tetragonal Ga₃CoLa in I4mm, in the unit cell of LaCoSi₃
functional: WC
calculated VBM–CBM gap: 0.0 eV

wurtzite indium arsenide in P6₃mc, under biaxial strain of -4.5% in the (0001) plane
functional: HSE06
calculated VBM–CBM gap: 0.4 eV
expt.: InAs (wurtzite, P63mc): band gap 0.48 eV (nanostructure, 10 K, polarized photocurrent spectroscopy)

ZnSb2Se in R3m
functional: HISS+SOC
calculated VBM–CBM gap: 0.5 eV

rhombohedral ErCsS₂ in R3̄m
functional: r2SCAN0
calculated VBM–CBM gap: 3.9 eV

In2Ga2Al2SbAs5 in P1
functional: SCAN0
calculated VBM–CBM gap: 2.0 eV

3R-copper indium oxide, applied [0001]–[11̄00] shear of +3.6%
functional: HSE06
calculated VBM–CBM gap: 1.7 eV

monoclinic vanadium tetraphosphide (VP₄) in C2/c, under biaxial strain of -1.6% in the (100) plane
functional: HSE06
calculated VBM–CBM gap: 0.0 eV

rhombohedral Al₃Ga₅As₈ in R3m
functional: HSE06
calculated VBM–CBM gap: 1.6 eV

monoclinic lutetium pyrosilicate (Lu₂Si₂O₇) in C2/m, under biaxial strain of -3% in the (100) plane
functional: PBEsol
calculated VBM–CBM gap: 4.5 eV
expt.: unstrained Lu2Si2O7 (C2/m): optical gap 7.15 eV (10 K, exciton peak in synchrotron VUV luminescence excitation)

orthorhombic PtO₂F in C222₁
functional: rVV10+U
calculated VBM–CBM gap: 0.0 eV

MgNb2Rh3 in P4/mmm
functional: HISS
calculated VBM–CBM gap: 0.0 eV

MgNiCuSn in F-43m
functional: HSE03
calculated VBM–CBM gap: 0.0 eV

rhombohedral Be₂KBO₃F₂ in R32
functional: HSE06
calculated VBM–CBM gap: 7.9 eV
expt.: optical gap 8.43 eV (UV absorption edge)

orthorhombic Ga₃Co₆Nb₂Ta in Immm
functional: HSE06
calculated VBM–CBM gap: 0.0 eV

KScS2 in P-3m1
functional: rev-vdW-DF2
calculated VBM–CBM gap: 1.7 eV

Rh3In in I4/mmm, on the lattice of Pd3In
functional: PBEsol
calculated VBM–CBM gap: 0.0 eV

tetragonal Al₃PdSr in I4mm, applied [001]–[110] shear of +3.38%
functional: r2SCAN
calculated VBM–CBM gap: 0.0 eV

rhombohedral Sn₃Ti₂C₅ in R3m
functional: SCAN+rVV10
calculated VBM–CBM gap: 0.9 eV

thortveitite-type scandium pyrogermanate in C2/m, under biaxial strain of -0.75% in the (100) plane
functional: r2SCAN
calculated VBM–CBM gap: 5.1 eV

cubic ReO3 in Pm-3m, +0.5% uniaxial strain along [111]
functional: HSE06
calculated VBM–CBM gap: 0.0 eV
expt.: unstrained ReO3 (Pm-3m): band gap 0 eV (a metal, no gap)

cubic zirconium monogermanide (ZrGe) in Fm3̄m
functional: OFR2
calculated VBM–CBM gap: 0.0 eV
expt.: ZrGe (Pnma): band gap 0 eV (metallic, no gap)

AuSnSb in Pmn21
functional: HSE06
calculated VBM–CBM gap: 0.0 eV

orthorhombic GaIn₄BP₆ in C222, in the unit cell of In₄GaBAs₆
functional: LDA
calculated VBM–CBM gap: 0.0 eV

rhombohedral CuLiSc₂O₄ in R3̄m, (1,1) superlattice
functional: TASK
calculated VBM–CBM gap: 3.2 eV